Computed values

monoclinic CsK2As7 (P21) by r²SCAN → ρ_calc 3.45 g/cc, cohesion energy 2.69 eV/atom
tetragonal BiOBr (P4/nmm) by r²SCAN → ρ_calc 7.69 g/cc, energy relative to competing phases -67 meV per atom, cohesion energy 3.39 eV/atom [experiment: density 8.1 g/cm³]
tetragonal K2Ba2OTe2 (I4/mmm) by HSE → heat of formation -1.8 eV/atom
NaBaFe2O6 (P4/mmm) by r²SCAN → mean atomic volume 11 Å^3/atom
tetragonal KIF4 (I4/mcm) by an optimally tuned hybrid (PBE-based, with a spin-orbit correction) → calculated band gap indirectness (E_dir − E_g) from the optimally tuned hybrid 0.01 eV
Sc2MgCu2 (P4/mbm) by r²SCAN → calculated bandgap 0.0 eV
tetragonal NiPd4In5 (P4/mmm) by r²SCAN → mean atomic volume 17 Å^3/atom
FeOCl-type TiOCl (Pmmn) by HSE → mean atomic volume 19 Å^3/atom [experiment: volume 17.14 Å³/atom (diffraction)]